Computed values

We ran r²SCAN on Pt₅ZnAl₂ (space group Cmmm) (species: O2) and found that its −ΔE_rxn for O₂ uptake is 8.05 eV per molecule and its first-step O₂ uptake by mass is 1.5 %.
Experimentally, Cd0.25Zn0.75O (alloy, P63mc) has a band gap of 2.46 eV (film, near-band-edge luminescence). We ran HSE06 on ordered Cd₀.₂₅Zn₀.₇₅O (space group Pmn2₁) and found that its calculated minimum direct energy gap is 1.99 eV, its calculated band gap in the presence of spin-orbit coupling is 1.99 eV, its D_calc is 5.99 g/cm3 and its decomposition energy ΔEd (compound minus competing phases) is 12 meV atom⁻¹.
We ran r²SCAN on BaSnTeO₆ (space group P312) and found that its magnetic moment per atom is 0.00 μB per atom.
We ran r²SCAN on a neutral missing O atom in ordered Hf₀.₅Zr₀.₅O₂ (space group P2₁) and found that its net magnetic moment of the vacancy supercell relative to the pristine supercell is 0.00 Bohr magnetons.
When Si on S's site in Ge2SeS (space group Pmc21) is calculated with the study of a defect (r2SCAN+rVV10, against HSE06's band edges), the energy of formation of the defect with the Fermi energy at the gap centre, in the growth limit that favours it is 2.82 eV.
We ran r2SCAN+rVV10 on Mg₂CdSe₃ (space group C2/m) and found that its magnetic moment per atom is 0.00 μB per atom.
When the (100) facet of Ca₁₂Al₁₄O₃₃ (space group I4̄) is calculated with r²SCAN, the E_surf is 1.17 J/m².
When the (310) surface of Gd3Ni6In2 (space group Im-3m) is calculated with r²SCAN, the E_surf is 1.34 J/m².
We ran r²SCAN on LiPdCdIn (space group F-43m) and found that its magnetic moment per atom is 0.00 μB per atom.
When Cd2SbI (space group I-42d) is calculated with derived from HSE06, and from the study of doping limits (r2SCAN+rVV10, against HSE06's band edges), the separation of the n-type and p-type Fermi-level pinning energies is 0.90 eV.
We ran r2SCAN+rVV10 on Au(TeO₃)Br (space group P1̄) and found that its magnetic moment per atom is 0.00 μB per atom.
When ordered Mg₀.₂Cd₀.₈S (space group P3m1) is calculated with HSE06, the calculated minimum direct energy gap is 2.33 eV and the calculated band gap in the presence of spin-orbit coupling is 2.31 eV.
Experimentally, Mg2SiO4 (Fd-3m) has a density of 3.56 g/cm³ (spinel, 298 K). Experimentally, Mg2SiO4 (forsterite, Pnma) has a band gap of 8.4 eV (single crystal). We ran HSE06 on Mg2SiO4 (space group Fd-3m) and found that its calculated minimum direct energy gap is 7.00 eV, its D_calc is 3.57 g/cm3 and its decomposition energy ΔEd (compound minus competing phases) is 67 meV atom⁻¹.
In the lab, Ni2SiO4 (orthorhombic, Pnma) shows a refractive index of 1.987 (at 589 nm, middle principal value). When Ni₂SiO₄ (space group Fd3̄m) (gap: HSE06, wavelength: 589, thickness: 500) is calculated with an independent-particle absorption spectrum (r2SCAN+U, shifted to HSE06's gap), the calculated optical absorption edge minus bandgap is 0.39 eV, the optical constant n at 589 nm is 1.92 and the birefringence at 589 nm is 0.005.
When the (201̄) facet of Cs₁₀As₂S₈ICl₃ (space group Cm) is calculated with r²SCAN, the E_surf is 0.15 J/m².
When the (111) facet of Y₄Pd₁₂P (space group Im3̄m) is calculated with r²SCAN (remark: on (111), C next to Pd and Y, H to Pd), the energy barrier for CH₄ dissociation from the molecularly adsorbed state (r²SCAN) is 1.09 eV, the dissociative adsorption barrier of gas-phase CH₄ (r2SCAN) is 0.827 eV and the r2SCAN transition-state energy for CH₄ dissociation is 0.83 eV.
We ran r2SCAN+rVV10 on AuSb₁₅Si₁₆Te₄₈ (space group P1) and found that its bulk modulus B0 is 23 GPa.
When the F interstitial in ordered CdTe₀.₈₇₅Se₀.₁₂₅ (space group F4̄3m) is calculated with r2SCAN+rVV10, against HSE06's band edges, the donor CTL below the CB minimum is 1.28 eV.
When Mg₆PdIn₃ (space group P2₁/m) is calculated with r²SCAN, the calculated bandgap energy is 0.00 eV.
In the lab, MgCr2O4 (Fd-3m) shows a formation enthalpy of -1784.1 kJ/mol (298 K). When magnesiochromite (MgCr₂O₄) is calculated with r2SCAN+rVV10, the formation energy from the elements is -2.68 eV/atom.
When CaLa₂Te₄ (space group I4̄2d) is calculated with HSE06, the calculated minimum direct energy gap is 1.87 eV and the calculated band gap in the presence of spin-orbit coupling is 1.57 eV.
When the (001) surface of BaBi3 (space group C2/m) is calculated with r²SCAN, the WF is 2.84 eV.
We ran HSE06 on GdNiO₂ (space group C2/m) and found that its calculated minimum direct energy gap is 2.81 eV, its D_calc is 6.39 g/cm3 and its decomposition energy ΔEd (compound minus competing phases) is 120 meV atom⁻¹.
We ran r²SCAN on MgTa₃Os₄ (space group I4/mmm) and found that its elongation of the Wulff shape is 1, its degree of flatness of the equilibrium particle shape is 1, its area-averaged γ of the equilibrium crystal shape (ECS) is 2.78 J/m², its formation energy of a 5 nm nanoparticle is -0.060 eV/atom and its sphericity of the equilibrium crystal shape is 0.94.